crystal  symmetry  case  method  remark  result  experiment
B2 NiAl  Pm-3m  -  PBE  -  a 2.894 Å; density 5.871 g/cm³; average nearest-neighbor distance 2.506 Å  a = 2.887 Å (298 K), density = 5.9 g/cm³ (B2)
Cs2FeMnS4  Imm2, orthorhombic  (001) plane strained biaxially by -2%  PBE  not the ground state  a 7.059 Å; length of lattice vector b 11.91 Å; lattice parameter c 5.473 Å; density 3.645 g/cm³; average nearest-neighbor distance 2.497 Å; smallest first-neighbour distance of iron 2.211 Å  -
Cd2Te3Zn  Cmc2_1, orthorhombic  (010) plane strained biaxially by +2%  PBEsol  -  a 4.557 Å; length of lattice vector b 22.91 Å; lattice parameter c 7.513 Å; density 5.698 g/cm³; average nearest-neighbor distance 2.708 Å; smallest first-neighbour distance of zinc 2.630 Å  -
tetragonal O3PbV  -  spin polarisation off  PBE+D3(BJ)  -  a 3.868 Å; lattice parameter c 3.879 Å; density 8.760 g/cm³; average nearest-neighbor distance 2.094 Å  O3PbV (P4mm): a = 3.803, c = 4.65 Å (90 K, diffraction)
GePb4SeTe4  R3m, rhombohedral  -  PBEsol  -  a 4.419 Å; lattice parameter c 54.69 Å; density 8.030 g/cm³; average nearest-neighbor distance 3.076 Å; smallest first-neighbour distance of selenium 2.950 Å; longest Se bond length in the first coordination shell 3.008 Å  -
Co2NiPtSi4  Pm, monoclinic  under 1.5 GPa  PBEsol  -  a 5.171 Å; length of lattice vector b 3.308 Å; lattice parameter c 5.787 Å; density 8.119 g/cm³; average nearest-neighbor distance 2.284 Å; smallest first-neighbour distance of silicon 2.222 Å  -
defect chalcopyrite Al2HgTe4  -  under 1 GPa  PBEsol  -  a 6.053 Å; lattice parameter c 11.70 Å; density 5.925 g/cm³; average nearest-neighbor distance 2.647 Å; smallest first-neighbour distance of tellurium 2.619 Å; longest Te bond length in the first coordination shell 2.802 Å  Al2HgTe4 (defect chalcopyrite (uncertain), I-4) at ambient pressure: density = 5.81 g/cm³; Al2HgTe4 (defect chalcopyrite, I-4) at ambient pressure: a = 6.004, c = 12.11 Å (298 K, structure assignment marked uncertain)
AlLi4O6Ta  Amm2, orthorhombic  (100) plane strained biaxially by +3%  PBEsol  -  a 3.905 Å; length of lattice vector b 10.64 Å; lattice parameter c 6.362 Å; density 4.168 g/cm³; average nearest-neighbor distance 1.886 Å; smallest first-neighbour distance of lithium 1.965 Å  -
C15 Mo2Zr  -  -  PBE  -  a 7.605 Å; density 8.550 g/cm³; average nearest-neighbor distance 2.844 Å  a = 7.596 Å (C15), density = 8605 kg/m³ (C15 Laves, polycrystal, X-ray density)
TiCoSi  P-62m  -  PBE  -  a 6.024 Å; lattice parameter c 3.711 Å; density 5.762 g/cm³; average nearest-neighbor distance 2.414 Å; smallest first-neighbour distance of titanium 2.573 Å; longest Ti bond length in the first coordination shell 3.089 Å  -
B1 strontium sulfide  -  under 6 GPa  r2SCAN  -  a 5.861 Å; density 3.949 g/cm³; average nearest-neighbor distance 2.930 Å; smallest first-neighbour distance of strontium 2.930 Å; longest Sr bond length in the first coordination shell 2.930 Å; volume change -8.941 %  SrS (Fm-3m) at ambient pressure: a = 6.02 Å (298 K); SrS (NaCl type, Fm-3m) at ambient pressure: density = 3.7 g/cm³
CoCu2F7In  Imma, orthorhombic  -  PBE+U  -  a 7.736 Å; length of lattice vector b 10.90 Å; lattice parameter c 7.192 Å  -
Fe2PtNi  Pmmm  +0.8% biaxial strain in the (010) plane  PBEsol  -  a 2.630 Å; length of lattice vector b 3.587 Å; lattice parameter c 5.189 Å; density 12.40 g/cm³; average nearest-neighbor distance 2.488 Å; smallest first-neighbour distance of platinum 2.595 Å  -
As2Fe2H2O10Pb  C2/m, monoclinic  -  PBE  -  a 9.344 Å; length of lattice vector b 6.256 Å; lattice parameter c 7.727 Å; density 5.115 g/cm³; average nearest-neighbor distance 1.633 Å; conventional unit-cell parameter β 115.0 deg  a = 9.066, b = 6.286, c = 7.564 Å (X-ray structure refinement, on the paper's own axes); As2Fe2H2O10Pb (carminite, Cccm): density = 5.22 g/cm³ (natural mineral, Western Australia)
AlFeLa2O6  P4/mmm, tetragonal  -  LDA  -  a 3.748 Å; lattice parameter c 7.544 Å; density 7.154 g/cm³; average nearest-neighbor distance 2.028 Å  -
Ge3N8Sn3  P-6, hexagonal  under 10 GPa  PBE  -  a 8.220 Å; lattice parameter c 3.200 Å; density 6.084 g/cm³; average nearest-neighbor distance 1.886 Å  -
Ca3SbN  Pm-3m  -  PBEsol  -  a 4.802 Å; density 3.839 g/cm³; average nearest-neighbor distance 2.600 Å; smallest first-neighbour distance of nitrogen 2.401 Å; longest N bond length in the first coordination shell 2.401 Å  a = 4.854 Å (diffraction)
NbO8Ti3  P2/m, monoclinic  -  PBE  -  a 4.707 Å; length of lattice vector b 2.978 Å; lattice parameter c 9.416 Å; density 4.586 g/cm³; average nearest-neighbor distance 1.982 Å; conventional unit-cell parameter β 90.58 deg  -
AlBN2  Amm2  -  PBE+D3(BJ)  -  a 6.743 Å; length of lattice vector b 2.759 Å; lattice parameter c 14.99 Å; density 2.350 g/cm³; average nearest-neighbor distance 1.560 Å  -
HfNi2O4  P2_1, monoclinic  -  PBE+U  -  a 6.131 Å; length of lattice vector b 8.724 Å; lattice parameter c 6.149 Å; conventional unit-cell parameter β 90.30 deg  -
BiRuZr  P-62m, hexagonal  under 4 GPa  PBEsol  -  a 6.858 Å; lattice parameter c 4.245 Å; density 11.56 g/cm³; average nearest-neighbor distance 2.760 Å; smallest first-neighbour distance of ruthenium 2.667 Å; longest Ru bond length in the first coordination shell 3.327 Å  -
AlN2Sc  R-3m, rhombohedral  +1% uniaxial strain parallel to [11-20]  r2SCAN  -  a 3.038 Å; lattice parameter c 14.73 Å; density 4.202 g/cm³; average nearest-neighbor distance 2.101 Å; smallest first-neighbour distance of nitrogen 2.070 Å; longest N bond length in the first coordination shell 2.207 Å  -
CdMnO2  R-3m  -  PBE  -  a 3.264 Å; lattice parameter c 16.06 Å; density 6.700 g/cm³; average nearest-neighbor distance 2.274 Å; smallest first-neighbour distance of manganese 2.234 Å; longest Mn bond length in the first coordination shell 2.234 Å  -
WMo3N4  C2/m  -0.75% biaxial strain in the (001) plane  PBE  -  a 12.35 Å; length of lattice vector b 2.836 Å; lattice parameter c 4.967 Å; density 10.95 g/cm³; average nearest-neighbor distance 2.163 Å; smallest first-neighbour distance of molybdenum 2.168 Å  -
AsBInSb  Pmm2, orthorhombic  under 3 GPa  r2SCAN  -  a 3.448 Å; length of lattice vector b 4.103 Å; lattice parameter c 6.178 Å; density 6.125 g/cm³; average nearest-neighbor distance 2.273 Å; smallest first-neighbour distance of indium 2.600 Å  -
alpha-stannous pyrophosphate  -  -  PBEsol  -  a 5.203 Å; length of lattice vector b 9.708 Å; lattice parameter c 7.253 Å; density 4.105 g/cm³; average nearest-neighbor distance 1.640 Å; conventional unit-cell parameter β 114.7 deg  Sn2P2O7 (phase not stated): density = 4.009 g/cm³ (amorphous powder)
TiPdSi2  Pmc21  -  PBE  -  a 3.749 Å; length of lattice vector b 10.23 Å; lattice parameter c 6.219 Å; density 5.859 g/cm³; average nearest-neighbor distance 2.481 Å; smallest first-neighbour distance of silicon 2.407 Å  -
BaMnSb2  I4/mmm, tetragonal  +1.5% uniaxial strain parallel to [110]  r2SCAN  -  a 4.503 Å; lattice parameter c 24.66 Å; density 5.790 g/cm³; average nearest-neighbor distance 3.071 Å; smallest first-neighbour distance of manganese 2.774 Å; longest Mn bond length in the first coordination shell 2.774 Å  unstrained BaMnSb2 (I4/mmm): a = 4.53, c = 24.34 Å (diffraction)
NiCrO4 (nickel chromate)  Cmcm, orthorhombic  +0.5% uniaxial strain parallel to [100]  r2SCAN  -  a 5.497 Å; length of lattice vector b 8.144 Å; lattice parameter c 6.093 Å; density 4.253 g/cm³; average nearest-neighbor distance 1.713 Å; smallest first-neighbour distance of nickel 1.974 Å  NiCrO4 (Cmcm): a = 5.482, b = 8.237, c = 6.147 Å (powder, X-ray diffraction, on the paper's own axes)
GeHgSe2  Pmn2_1, orthorhombic  (001) plane strained biaxially by +1.2%  PBEsol  -  a 3.963 Å; length of lattice vector b 4.615 Å; lattice parameter c 10.46 Å; density 7.486 g/cm³; average nearest-neighbor distance 2.483 Å; smallest first-neighbour distance of selenium 2.413 Å  -
HfS7SeSn3  Pm, monoclinic  -  PBE+D3(BJ)  -  a 6.382 Å; length of lattice vector b 3.657 Å; lattice parameter c 11.72 Å; density 5.086 g/cm³; average nearest-neighbor distance 2.569 Å; conventional unit-cell parameter β 90.48 deg  -
CdHg2Te3  C2, monoclinic  +1.5% uniaxial strain parallel to [100]  PBE  -  a 8.022 Å; length of lattice vector b 4.886 Å; lattice parameter c 10.51 Å; density 7.247 g/cm³; average nearest-neighbor distance 2.742 Å; smallest first-neighbour distance of tellurium 2.718 Å  -